Calculated properties

Compound & Symmetry & Theory & Average volume per atom [Å3/atom] & experiment \\
\hline
Co2 Fe1 Ti8 & No. 12 & r2SCAN & 15 & - \\
MnSnVCl6 & P-31c & r²SCAN+U+rVV10 & 24 & - \\
Ag1 Cl2 F2 K2 & No. 64 & r2SCAN & 22 & - \\
Mo1 Rh5 Ti6 & No. 65 & r2SCAN & 15 & - \\
Ga1 Mn2 Pd3 & No. 65 & r2SCAN & 15 & - \\
Mn15 O24 Sn1 & No. 148 & r²SCAN+U & 11 & - \\
As4 Ni4 Ti1 Zr2 & No. 6 & r2SCAN & 16 & - \\
Al3 Cu4 Ga1 La2 & No. 115 & r2SCAN & 19 & - \\
Ni4 Sb1 Zn1 & No. 12 & r2SCAN & 12 & - \\
Cl6 In2 La1 Na1 & No. 146 & r²SCAN+rVV10 & 30 & - \\
C$_{4}$H$_{11}$NO$_{6}$P$_{2}$ & No. 2 & r²SCAN+rVV10 & 8 & volume = 8.68 Å³/atom (150 K, diffraction) \\
Ti2Pt9Ge & P4/mmm & r2SCAN & 15 & - \\